First-principles data

Within r2SCAN, CaVO3F (P-62c) is found to have an atomic volume of 13 A^3/atom. TiTe3 (P2_1/m) was studied in r2SCAN+rVV10, where its atomic volume equals 27 A^3/atom. Sr2MgAlN3 (P212121) was studied in r2SCAN, where its atomic volume equals 15 A^3/atom. Within r2SCAN+rVV10, YTi3Sb4 (Fmmm) is found to have an atomic volume of 22 A^3/atom. Sc2ZrTaN5 (P-1) was studied in r2SCAN, where its atomic volume equals 12 A^3/atom. Within r2SCAN, ThFe2B2 (I4/mmm) (spin-restricted) is found to have an atomic volume of 13 A^3/atom. AuSnF3 (P21/m) was studied in r2SCAN+rVV10, where its atomic volume equals 15 A^3/atom. TiAg (P-3m1) was studied in r2SCAN, where its atomic volume equals 17 A^3/atom. In experiments on TiAg (P4/mmm), the volume is 17.17 Å³/atom (diffraction).